First-principles data

1. Hf₂Ti₂CN₃ (#8), +0.8% biaxial strain in the (001) plane: PBE volume 11 Å³ per atom
2. MoOF₂ (#123), at 3 GPa: LDA calculated density 4.305 g/cm3
3. In₃Ag₅O₄ (#6): SevenNet-0 (machine-learned potential) volume 18 Å³ per atom
4. HfTiO₄ (#113), -0.5% uniaxial strain along [100]: PET-OMAD-S (machine-learned potential) volume 11 Å³ per atom
5. HfZrTa₂O₈ (#6): r²SCAN enthalpy of formation -3.2 eV atom⁻¹
6. Cu2Sb-type MnAlGe (#129): PBE volume 15 Å³ per atom; vs measured: volume = 15.15 Å³/atom (diffraction)
7. TiSn₂Se₆, sheet, -3% uniaxial strain along a shortest lattice vector: PBE a 3.603 Å, b lattice parameter 20.16 Å, average nearest-neighbour interatomic distance 2.633 Å, thickness between the outermost atoms 3.278 Å, minimum first-shell coordination distance d_min of Sn 2.684 Å, largest Sn–ligand distance in the first coordination shell 2.782 Å
8. Ga₃AlP₂As₂ (#6), -0.8% biaxial strain in the (001) plane: LDA energy relative to the unstrained structure 1.458 meV/atom, average in-plane normal stress (+ tensile, − compressive) -1.423 GPa
9. δ′-LiAl₃ (#221), +2.25% shear strain between [001] and [110]: CHGNet 0.3.0 (machine-learned potential) energy relative to the unstrained structure 0.600 meV/atom, shear stress σ_s 0.532 GPa
10. Heusler YAu₂In: PBEsol enthalpy of formation -0.7 eV atom⁻¹
11. Ba₂TiSnO₆ (#25): GLLB-SC computed band-gap energy 4.3 eV
12. WMo₃S₈ (#187): PBE (remark: doubtful: it includes the strain energy of another functional's geometry) enthalpy of formation -0.9 eV atom⁻¹